First-principles data

Ga2SnGeS6 (Fdd2) (on the r2SCAN+rVV10 structure) was studied in DD-RSH-CAM with spin-orbit coupling, where its calculated energy gap equals 2.63 eV.
Within r2SCANh, phenakite-type Li$_{2}$BeF$_{4}$ is found to have a calculated energy gap of 9.68 eV.
Experiment gives BaSnO3 (Pm-3m) a band gap of 3.1 eV (perovskite). Within HSE06, cubic BaSnO$_{3}$ (Pm$\bar{3}$m, cubic) is found to have a calculated energy gap of 2.61 eV.
When CaO (Fm-3m) is measured, the band gap is 6.9 eV (direct, optical). CaO (calcium oxide) (single point on the r2SCAN geometry) was studied in DD-RSH-CAM, where its calculated energy gap equals 7.06 eV.
orthorhombic RbPSe$_{6}$ (Pca2$_{1}$, orthorhombic) (r2SCAN+rVV10 optimized structure) was studied in an optimally tuned hybrid with spin-orbit coupling, where its calculated energy gap equals 3.05 eV.
Experimentally, PbSe (Fm-3m) has a band gap of 0.26 eV (NaCl type, at L). Within r2SCAN, corrected for spin-orbit coupling, rock-salt PbSe (Fm-3m) is found to have a calculated energy gap of 0.11 eV.
CaMgSi$_{2}$O$_{6}$ diopside was studied in optB88-vdW, where its calculated energy gap equals 5.20 eV.
Experiment gives Bi2Te3 (R-3m) a band gap of 0.13 eV (trigonal). Within QSGW with the vertex, rhombohedral Bi$_{2}$Te$_{3}$ (R$\bar{3}$m, rhombohedral) (r2SCAN+rVV10 optimized structure) is found to have a calculated energy gap of 0.90 eV.
Measurements on BeSe (F-43m) find a band gap of 4.0 eV. Within AM05, zinc-blende BeSe is found to have a calculated energy gap of 2.55 eV.
Within r2SCAN+D3, RbAg2SbS4 (P3221) is found to have a calculated energy gap of 1.06 eV.
Within HSE06, monoclinic BaSm$_{2}$Ti$_{4}$O$_{12}$ (barium samarium titanium oxide) (Pm, monoclinic) (remark: 4f levels left out) is found to have a calculated energy gap of 3.85 eV.
As measured, BaCu2GeS4 (P3121) has a band gap of 2.47 eV (powder). BaCu2GeS4 (P3121) (on the r2SCAN structure) was studied in HSE06 with spin-orbit coupling, where its calculated energy gap equals 2.38 eV.
In experiments on BeO (P63mc), the band gap is 10.5 eV (wurtzite, approximate value). Within PBE0, wurtzite BeO (single point on the r2SCAN geometry) is found to have a calculated energy gap of 10.33 eV.
Ca$_{3}$Cr$_{2}$Si$_{3}$O$_{12}$ garnet was studied in B3LYP, where its calculated energy gap equals 5.43 eV.
rhombohedral CsGeBr$_{3}$ (R3m, rhombohedral) (r2SCAN+rVV10 optimized structure) was studied in G₀W₀@PBE, where its calculated energy gap equals 2.00 eV.
Experimentally, Er2S3 (P21/m) has a band gap of 2.58 eV (monoclinic, single crystal). Within B3LYP, δ-Er$_{2}$S$_{3}$ (remark: 4f levels left out) is found to have a calculated energy gap of 2.89 eV.
tetragonal FeTe was studied in LAK, where its calculated energy gap equals 0.78 eV.
When CsBa2SnS4Cl (α, monoclinic) is measured, the band gap is 2.6 eV. Within an optimally tuned hybrid with spin-orbit coupling, monoclinic CsBa$_{2}$SnS$_{4}$Cl (P2$_{1}$/c, monoclinic) (r2SCAN+rVV10 optimized structure) is found to have a calculated energy gap of 4.64 eV.
Experimentally, AgBiP2Se6 (R-3) has a band gap of 1.4 eV (powder, 295 K, diffuse reflectance). Within RPBE, rhombohedral AgBiP$_{2}$Se$_{6}$ (R$\bar{3}$, rhombohedral) (remark: it relaxed far from the starting structure) is found to have a calculated energy gap of 1.44 eV.
Experiment gives NdVO4 (I41/amd) an optical gap of 3.72 eV (zircon, single crystal, 298 K, UV-vis absorption). tetragonal NdVO$_{4}$ (neodymium vanadium oxide) (I4$_{1}$/amd, tetragonal) was studied in r2SCAN+D4 (remark: 4f levels left out), where its calculated energy gap equals 3.39 eV.
Experimentally, TlAgTe2 (phase not stated) has a band gap of 0.6 eV. TlAgTe2 (I-4m2) was studied in r2SCAN+rVV10, where its calculated energy gap equals 0.00 eV.
Within HSE06, monoclinic WO$_{2}$ (P2$_{1}$/c, monoclinic) is found to have a calculated energy gap of 0.00 eV.
In the lab, AgInSe2 (I-42d) shows a band gap of 1.24 eV (chalcopyrite, direct). chalcopyrite AgInSe$_{2}$ (I$\bar{4}$2d, tetragonal) was studied in r2SCAN0, where its calculated energy gap equals 1.88 eV.
Measurements on CsCuZrS3 (Cmcm) find a band gap of 1.42 eV (diffuse reflectance). orthorhombic CsCuZrS$_{3}$ (cesium copper zirconium sulfide) (Cmcm, orthorhombic) (single point on the r2SCAN geometry) was studied in HISS, where its calculated energy gap equals 1.89 eV.